DFT results

rVV10 gives β-iron telluride (remark: doubtful: the cells may be in different spin or electronic states, so their differences needn't come from the stated change) a bulk modulus of 43 GPa.
PET-OMat-S (machine-learned potential) predicts that PtRuPd2Si8 [Pmm2] has a bulk modulus of 137 GPa.
GGA-PBE predicts that 6R-calcium digermanide has a bulk modulus of 50 GPa.
MACE-MPA-0 (machine-learned potential) gives CdPbTe2 [C2/m] a bulk modulus of 39 GPa.
PET-MAD-S 1.6 (machine-learned potential) gives WAlGaO6 [P-421m] a bulk modulus of 222 GPa.
SevenNet-l3i5 (machine-learned potential) predicts that Co2RhIr [P3m1] has a bulk modulus of 275 GPa.
GGA-PBEsol gives fluorite titanium dioxide (remark: doubtful) a bulk modulus of 270 GPa. Experimentally, TiO2 (rutile, P42/mnm) has a bulk modulus of 211 GPa.
MACE-MPA-0 (machine-learned potential) gives BiAuP2O7 [C2] a bulk modulus of 60 GPa.
GGA-PBEsol predicts that ordered Ba0.5Ca0.5SnO3 [P4/mmm] has a bulk modulus of 157 GPa.
GGA-PBEsol predicts that GdYN2 [P-6m2] has a bulk modulus of 134 GPa.
MACE-MPA-0 (machine-learned potential) gives GaScCu2O4 [P-31m] a bulk modulus of 132 GPa.
DFT-LDA predicts that Bi3AlIn2 [P3m1] has a bulk modulus of 42 GPa.
GGA-PBE gives MgGaAlSe4 [R3m] a bulk modulus of 34 GPa.
PET-MAD-S 1.6 (machine-learned potential) gives TaGeC2 [P63mc] a bulk modulus of 183 GPa.
r²SCAN gives diamond-cubic Ge [Fd-3m] a bulk modulus of 72 GPa. In the lab, it shows a bulk modulus of 77 GPa (experimental reference value).
GGA-PBE gives wurtzite AlN [P63mc] a bulk modulus of 193 GPa. Experiment gives it a bulk modulus of 211 GPa.